Computed values

We ran GGA-PBE on a neutral Ca vacancy in calcium sulphide (CaS) in I4/mmm (biaxially strained by -1.5% in the (001) plane, cell of 32 atoms) (remark: doubtful: the moment doesn't fit the electron count, so bands are partly filled on this k-mesh) and found that its net μ_spin per cell is 1.477 μB and its maximum local spin moment is 0.106 μB.

We ran HSE06@PBE on a (110) film of Si2N2O (about 14 Å thick) and found that its ionization potential is 7.68 eV.

When ordered Ga0.5Al0.5P in R3m is calculated with PET-MAD-S 1.6 (machine-learned potential), the volume per atom is 20.4 A^3/atom.

In the lab, SrTe (Fm-3m) shows a smallest direct gap of 3.6 eV (optical spectroscopy). We ran GW (G0W0@PBE) on rock-salt SrTe in Fm-3m and found that its computed bandgap is 2.67 eV.

We ran LAK on an Al2GeSiO7(010) slab in Cm (d_slab = 11.8 Å) and found that its ionization potential is 7.53 eV.

When ScInGa2O6 in Cm is calculated with GGA-PBEsol, the excess enthalpy over a mechanical mixture of C2/m InGaO3 and C2/m ScGaO3 is 5.612 meV atom⁻¹.

We ran r²SCAN on a Li-for-Cu substitution in L12 Au3Cu (1 out of 8) and found that its ΔE_sub is -1.41 eV.

When a L12 Fe3Pt(111) slab (d_slab = 8.6 Å) is calculated with GGA-PBEsol, the electronic density of states near the Fermi level (within about 0.2 eV) is 1.219 states/eV per atom, the spin polarisation of the electronic states near the Fermi level is -76.92 % and the maximum local spin moment is 2.850 μB.

We ran GGA-PBE on a neutral Si vacancy (site 1 of 2) in GeSi3O8 in C2/m (36-atom cell) (remark: doubtful: the moment doesn't fit the electron count, so bands are partly filled on this k-mesh) and found that its net μ_spin per cell is 3.471 μB and its maximum local spin moment is 0.395 μB.

We ran GGA-PBE on a Fe-for-Co substitution in FeSi-type cobalt monosilicide (1 out of 16) (remark: doubtful) and found that its net μ_spin per cell is 0.158 μB and its maximum local spin moment is 0.016 μB.

We ran PET-OMat-S (machine-learned potential) on Co4Cu in Immm and found that its compression modulus is 178 GPa.

We ran GGA-PBE on an IrMn(110) slab in P4/mmm (d_slab = 3.7 Å) and found that its electronic density of states near the Fermi level (within about 0.2 eV) is 1.453 states/eV per atom, its spin polarisation of the electronic states near the Fermi level is 34.27 % and its maximum local spin moment is 3.537 μB.

We ran HSE on a (100) film of hafnium monosilicide (HfSi) (approximately 14 Å thick, with Sc on the outermost Hf sites) (remark: doubtful: this k-mesh is coarse for a metal) and found that its E_vac − EF is 2.24 eV.

When a LiPd2Cu(110) slab in Fm-3m (d_slab = 4.2 Å) is calculated with GGA-PBE, the E_vac − EF is 4.35 eV.

We ran rVV10 on a neutral Pb vacancy in PbCdSSe in R3m (28-atom simulation cell) and found that its mean outward displacement of first-shell atoms from the defect site is -0.414 Å and its max. displacement of host atoms is 0.427 Å.

We ran GGA-PBEsol on the (11-20) surface of NiFe in P-6m2 (8.6 Å film) and found that its E_vac − EF is 4.39 eV.

We ran PET-OMAD-S (machine-learned potential) on the (110) surface of half-Heusler ScAuSn in F-43m (6.8 Å film) and found that its surface energy γ is 1.36 J/m^2.

We ran GGA-PBE on a Cd-for-Pd substitution (site 1 of 3) in alpha-MgPd3 in I4/mmm (16.7% Cd doping) and found that its electronic density of states near the Fermi level (within about 0.4 eV) is 0.338 states/eV per atom.

When an In2CS(11-20) slab in P3m1 (d_slab = 7.6 Å) is calculated with HSE06+D4, the computed bandgap is 1.19 eV.

We ran HSE06@PBE on a (11-20) film of InAl2N3 (film thickness ~10 Å, plane indexed on the ordered lattice, Y replacing the outermost In atoms) and found that its ionization potential is 4.80 eV.

Experiment gives bulk SiC (3C, F-43m) a smallest direct gap of 6.0 eV (298 K). We ran RPBE on a 3C-silicon carbide(110) slab in F-43m (7.8 Å slab, dangling bonds saturated with H) and found that its computed min. direct gap is 2.283 eV.

We ran GGA-PBEsol on a Sn-for-Al substitution in Ni4AlAs3 in P-6m2 (1 out of 4) and found that its electronic density of states near the Fermi level (within about 0.4 eV) is 0.527 states/eV per atom.

Experiment gives Mn2V2O7 (C2/m) a = 6.713, b = 8.725, c = 4.969 Å (beta, monoclinic, diffraction, on the paper's own axes) and a density of 3.79 g/cm³ (thortveitite type, pycnometry). We ran GGA-PBE on beta-manganese pyrovanadate (remark: not the ground state) and found that its lattice parameter a is 6.440 Å, its lattice constant b is 8.740 Å, its c-axis lattice parameter is 5.051 Å, its mass density is 3.874 g/cm3, its average distance from each atom to its closest neighbor is 1.803 Å and its β (conventional cell) is 102.6 degrees.

We ran DFT-LDA on a sheet of Mg3CuCl8 in P2/m (1 layer thick) (remark: doubtful) and found that its E_vac − EF is 7.37 eV.

We ran HSE on a sheet of SnGeSSe in Pm (4 layers) and found that its computed min. direct gap is 1.447 eV.

When a CoCu(11-20) slab in R-3m (d_slab = 6.1 Å) is calculated with GGA-PBE, the net spin moment is 0.84 μB/atom.

When a neutral In vacancy in AlIn2GaAs2Sb2 in Pmm2 (32-atom cell, from the pure elements) is calculated with GGA-PBEsol, the energy of formation is 2.14 eV.

We ran vdW-DF-C09 on a Zn-for-Pt substitution (10-fold site) in IrPtGeSi in Pm (with 12.5% zinc and -1.5% equibiaxial strain parallel to (001) in the ordered crystal's frame) and found that its electronic density of states near the Fermi level (within about 0.4 eV) is 0.229 states/eV per atom.

We ran WC on the (100) surface of MnP-type PdSi in Pnma (8.3 Å film) and found that its E_vac − EF is 4.82 eV.

We ran r²SCAN on S substituting for I in CsGeI3 in R3m (16.7% S) and found that its c-axis lattice parameter is 10.67 Å, its average distance from the dopant site to its 2 nearest neighbors is 2.333 Å and its ΔV/V (per-atom volumes) is -10.02 %.

In the lab, Mo2SBr2 (Cmcm) shows a band gap of 1.64 eV (292 K, scanning tunnelling spectroscopy). When Mo2SBr2 in Cmcm is calculated with DFT-LDA, the computed width of the largest electronic gap close to EF is 0.909 eV and the computed gap between the highest occupied and lowest unoccupied levels is 0.909 eV.

When an ordered In0.75Al0.25P(11-20) slab in P3m1 (d_slab = 4.1 Å) is calculated with HSE06@PBE, the electron affinity is 3.39 eV.